Calculated properties

* CdZn3O4 (#156), neutral vacant Cd site (site 2 of 2), 48-atom cell: r²SCAN+D3(BJ) (remark: doubtful: the moment doesn't fit the electron count, so bands are partly filled on this k-mesh) calculated largest eigenvalue gap in the neighborhood of the Fermi level 0.338 eV, calculated E_gap (HOMO-LUMO) 0.000 eV [measured: CdZn3O4 (alloy, P63mc): band gap 2.46 eV (film, near-band-edge luminescence)]
* MoSi2-type Au2Al: vdW-DF-cx density of states within about 0.2 eV of the Fermi energy 0.229 states/eV per atom, Fermi-surface average of vF 11.89 10⁵ m/s
* SnPtSe4 (#15), nanosheet, 1 layer: DFT-PBE (remark: doubtful: it includes the strain energy of another functional's geometry) formation energy from the elements -0.41 eV/atom
* HfZrVTiO8 (#35): DFT-PBE average distance from V to its 6 nearest neighbors 2.002 Å
* CoB (#62), Ni replacing Co, 1 in 16: PET-OMat-S (machine-learned potential) substitutional energy 0.21 eV
* Sb2SeS2, nanosheet: DFT-PBE unit-cell parameter a 3.970 Å, cell parameter along the b axis 6.881 Å, average nearest-neighbor distance ⟨dNN⟩ 2.751 Å, vertical height h between the lowest and highest atoms 6.692 Å, average distance from Se to its 3 nearest neighbors 3.002 Å, average distance from S to its 3 nearest neighbors 2.690 Å
* PbSnSeTe (#160), (11-20) surface, 4.4 Å film: DFT (r2SCAN) electron affinity χ 3.48 eV
* Rb2AgInCl6 double perovskite (Fm-3m): revPBE calculated Eg 1.21 eV